DFT results

formula; symmetry; system; functional; computed band gap E_g [eV]; expt.
delafossite CuScO2; R-3m; uniaxial [0001] strain of +1.2%; PBE0; 4.39; unstrained CuScO2 (3-layer polytype, R-3m): optical gap 3.88 eV (powder, UV-vis absorption spectra)